First-principles data

compound  symmetry  system  method  remark  result  experiment
BaPbSe2  P4/mmm  -  DFT (PBEsol)  -  elastic stiffness c33 113.0 GPa; elastic stiffness c44 12.09 GPa; polycrystalline Poisson's ratio ν (Hill average) 0.285; vL (polycrystal) 3.419 km/s; polycrystalline shear wave velocity 1.874 km/s; Debye temperature derived from elastic moduli 196.3 K  -
Au8MnCu3  C2/m  -  DFT (PBEsol)  -  polycrystalline Poisson's ratio ν (Hill average) 0.396; vL (polycrystal) 3.610 km/s; polycrystalline shear wave velocity 1.496 km/s; Debye temperature derived from elastic moduli 202.5 K  -
GaSnO2  R-3m  -  DFT (r2SCAN)  -  heat of formation -1.5 eV/atom  -
MgPb2SnS4  P2/m  +2.4% uniaxial strain along [100], other dimensions held  DFT (PBEsol)  -  calculated bandgap 0.0 eV  -
AgHfZn4  P6/mmm  on the lattice of MgHfZn4  r2SCAN+D3(BJ)-ATM  -  mean density of states in a window of roughly ±0.2 eV centred on EF 0.376 states/eV per atom  -
HgTeSeS  C2/m  -  rVV10  doubtful: the gap is so narrow that the bands may be inverted  directionally averaged hole effective mass (harmonic mean) 0.445 m₀  -
Cs2KIrH6  Fm-3m  -  MACE-MPA-0 (machine-learned potential)  without LO-TO splitting  ω_max(Γ) 1907 cm^-1  -
CdHgO2  P4/mmm  -  rMS-RPBEl  -  mean density of states in a window of roughly ±0.4 eV centred on EF 0.197 states/eV per atom; mixing energy relative to CdO and HgO in the Fm-3m structure 2.322 meV per atom  -
VAu3  Pm-3m  -  SevenNet-l3i5 (machine-learned potential)  -  cell volume per atom 18 Å^3/atom  -
Ge3Pb3C2  R3m  -  optB88-vdW  -  calculated bandgap 0.0 eV  -
NiAgAl2  R3m  -  PET-OMat-S (machine-learned potential)  -  heat of formation -0.1 eV/atom  -
BaAg3Ga  I4mm  -  DFT (r2SCAN)  -  mean density of states in a window of roughly ±0.4 eV centred on EF 0.450 states/eV per atom; highest zone-center phonon frequency of the computed cell 171.2 cm^-1  -
Ti2CuPd5  I4/mmm  -1.2% biaxial strain in the (001) plane  TASK  -  mean density of states in a window of roughly ±0.2 eV centred on EF 0.650 states/eV per atom; spin polarization near the Fermi level 90.45 %; max. atomic spin moment ms 0.648 Bohr magnetons  -
Nb6V  C2/m  -  N12  -  cell volume per atom 17 Å^3/atom  -
NbW4Mo  P3m1  -  DFT (PBEsol)  -  electron-phonon resistivity at 300 K 4 μΩ-cm  -
Sb3GaP4  P3m1  -  HISS+SOC  -  effective mass of electrons 0.43 m₀  -
NaNiO2  P21/c  +3% shear strain between [100] and [010]  r2SCAN+rVV10  -  max. atomic spin moment ms 0.864 Bohr magnetons; E_strain 1.785 meV per atom; shear stress 1.966 GPa  unstrained NaNiO2 (monoclinic Jahn-Teller distorted layered structure, C2/m): ordered moment = 1 μB (powder, for Ni, neutron diffraction)
Ta2Al  P63/mmc  -  rev-vdW-DF2  -  heat of formation -0.1 eV/atom  Ta2Al (P42/mnm): formation enthalpy = -34.2 kJ/mol (298 K, Knudsen effusion mass spectrometry)
CaGa2SiP2N2  Fmm2  -  DFT (r2SCAN)  -  cell volume per atom 16 Å^3/atom  -
RbTaOIBr3  P1  -  r2SCAN+D3(BJ)  doubtful  directionally averaged hole effective mass (harmonic mean) 1.149 m₀  -
BaMg2O3  Immm  -0.8% biaxial strain in the (100) plane  SG4  -  cell volume per atom 13 Å^3/atom  -
SbO2F  Cc  -  PET-OMat-S+D3(BJ) (machine-learned potential)  -  cell volume per atom 13 Å^3/atom  -
Ti3NbCN3  R3m  -  DFT (PBEsol)  -  mean density of states in a window of roughly ±0.2 eV centred on EF 0.380 states/eV per atom; Voigt–Reuss–Hill shear modulus 198.5 GPa; isotropic Young's modulus in the Voigt–Reuss–Hill (VRH) scheme 487.7 GPa; elastic stiffness c11 554.9 GPa; elastic stiffness c12 158.6 GPa; elastic stiffness c13 185.9 GPa  -
MoZr3Nb2N6  P-6m2  -  DFT (PBEsol)  -  elastic stiffness c33 571.3 GPa; elastic stiffness c44 138.5 GPa; polycrystalline Poisson's ratio ν (Hill average) 0.275; vL (polycrystal) 7.971 km/s; polycrystalline shear wave velocity 4.444 km/s; Debye temperature derived from elastic moduli 663.8 K  -
InGa2AlSb4  P-42m  +2% biaxial strain in the (001) plane  CAM-B3LYP  -  calculated minimum direct band gap 2.516 eV; E_strain 6.535 meV per atom; average in-plane stress (σxx + σyy)/2 (tensile > 0) 1.753 GPa  -
Ti2PtS3Se3  P3m1  -  HSE06+D3(BJ)  without LO-TO splitting  ω_max(Γ) 387 cm^-1  -
In3AlGa2P6  C2/m  -  DFT (PBEsol)  doubtful: the cell and its end members may not have kept one structure  mixing energy relative to InAlP2 and InGaP2 in the R-3m structure 1.872 meV per atom  -
Ba3SiO  Imma  -  MACE-MPA-0+D3(BJ) (machine-learned potential)  -  heat of formation -1.3 eV/atom  -
ScPtNiGa  P-6m2  -  PET-OMat-S (machine-learned potential)  -  elastic stiffness c44 40.23 GPa; polycrystalline Poisson's ratio ν (Hill average) 0.340; vL (polycrystal) 4.440 km/s; polycrystalline shear wave velocity 2.184 km/s; Debye temperature derived from elastic moduli 289.0 K  -
ScNiZn4  P-6m2  on the lattice of YNiZn4  WC  -  mean density of states in a window of roughly ±0.2 eV centred on EF 0.585 states/eV per atom  -
PbMg3SSe3  Pmm2  -  DFT-LDA  -  effective mass of electrons 0.48 m₀  -
Y2S2Te  Immm  -  DFT (PBEsol)  -  cell volume per atom 29 Å^3/atom  -